Calculated properties

Compound, Space group, Case, Method, Remark, Result, measured
Au4Ti, "C2/m, No. 12", "Cu_{Au}, substitution level 1/24", DFT (r2SCAN), doubtful: it includes the strain energy of another functional's geometry, ΔE_sub 0.17 eV, -
Al8Co3(100), "C2/m, No. 12", slab thickness = 4.0 Å, DFT-LDA, -, calculated E_gap 0.00 eV, -
WTe2, R3m, "sheet, 2 layers", DFT-LDA, doubtful, IP 4.81 eV, -
CuZnPd2Ir4B4, "P1, No. 1", -, DFT (PBE), -, theoretical density 12.85 g/cm³; avg. NN distance rNN 2.165 Å; unit-cell parameter a 5.516 Å; unit-cell parameter b 5.591 Å; lattice constant c 6.027 Å; mean Cu–neighbor distance (3 nearest neighbors) 2.420 Å, -
Rb5Sr2Bi3, I4/mmm, -, DFT (PBEsol), -, formation energy -0.53 eV atom⁻¹, -
r-boron nitride, "R3m, No. 160", "ultrathin sheet, thickness 1 layer", DFT-LDA, -, IP 6.08 eV, -
potassium hexahydridoplatinate (K2PtH6), "Fm-3m, No. 225", "neutral V_{K}, 36-atom host supercell", DFT (PBE), -, mean outward NN displacement Δr around the defect 0.105 Å; maximum host-atom displacement Δr_max 0.120 Å, -
rock-salt barium sulfide, -, "neutral Ba_{i}, 32-atom host supercell", DFT (PBEsol), "doubtful: the moment doesn't fit the electron count, so bands are partly filled on this k-mesh", net spin magnetic moment per cell 0.750 Bohr magnetons; highest spin moment of any atom 0.035 Bohr magnetons, -
In2CuAu3, "P4mm, No. 99", -, r2SCAN+D4, -, electronic DOS in a window of about ±0.2 eV centered on the Fermi energy 0.283 states/eV per atom, -
NbW2Si6, C2/m, "(100) surface, 11.9 Å film", DFT (PBEsol), -, electronic DOS in a window of about ±0.2 eV centered on the Fermi energy 0.358 states/eV per atom, -
Al2InScO6, "R3, No. 146", "neutral V_{In}, 40-atom host supercell", DFT (PBEsol), -, mean outward NN displacement Δr around the defect 0.131 Å; maximum host-atom displacement Δr_max 0.179 Å, -
titanium dioxide-II, -, -, DFT (r2SCAN), -, unit-cell parameter a 4.549 Å; unit-cell parameter b 5.515 Å; lattice constant c 4.909 Å; theoretical density 4.307 g/cm³; avg. NN distance rNN 1.881 Å; minimum atomic pair distance r_min 1.881 Å, "a = 4.531, b = 5.501, c = 4.906 Å (powder, on the paper's own axes), density 4.39 g/cm³ (srilankite)"
MgAgAs-type PtTiGe(110), -, slab thickness = 10.5 Å, optB88-vdW, doubtful: it includes the strain energy of another functional's geometry, surface energy γ 2.08 J/m^2, -
Y2TaNbO8, C2, "neutral O vacancy (site 3 of 4), 24-atom cell, from the pure elements", RPBE, doubtful: it includes the strain energy of another functional's geometry, energy of formation 5.90 eV, -
VHfO4, "Pmn21, No. 31", -, DFT (r2SCAN), -, unit-cell parameter a 3.127 Å; unit-cell parameter b 9.262 Å; lattice constant c 4.621 Å, -
Al6Pt3Ir, "P3m1, No. 156", "neutral V_{Pt} (site 2 of 3), 30 atoms per supercell, pure elements as reference", PET-OMAD-S (machine-learned potential), -, energy of formation 3.00 eV, -
HfTiC2, R-3m, "(11-20) surface, 7.8 Å film", DFT-LDA, -, surface energy γ 4.00 J/m^2, -
ordered In0.5Ga0.5Se0.5Te0.5, -, ultrathin sheet, DFT-LDA, doubtful, CBM depth below vacuum 4.21 eV, -
wurtzite cadmium sulfide, -, "Al_{Cd}, substitution level 1/18", DFT (PBEsol), doubtful, ΔE_sub -0.14 eV, -
AlAg(11-20), "P-6m2, No. 187", slab thickness = 8.8 Å, DFT (PBEsol), -, electronic DOS in a window of about ±0.2 eV centered on the Fermi energy 0.418 states/eV per atom, -
AlGaO3, -, "(100)-cut slab, thickness: approx. 12 Å, indexing: ordered cell, substitution: In for outermost Al", DFT (PBE), -, IP 6.57 eV, -
ordered Hf0.4Zr0.2Ti0.4N, "Imm2, No. 44", -, PET-OMat-S (machine-learned potential), -, atomic volume 11.0 A^3/atom, -
AlGa2Sb3(11-20), "P3m1, No. 156", slab thickness = 4.4 Å, PW91, -, IP 4.79 eV, -
kesterite-type ZnCu2GeTe4, -, "Co_{Cu} (site 1 of 2), +0.8% equibiaxial strain parallel to (001), Co doping level 12.5%", DFT (PBEsol), -, "unit-cell parameter a 6.023 Å; lattice constant c 11.76 Å; ⟨dNN⟩ (dopant site, 4-fold coordination) 2.456 Å; per-atom volume change ΔV/V0 -0.283 %", -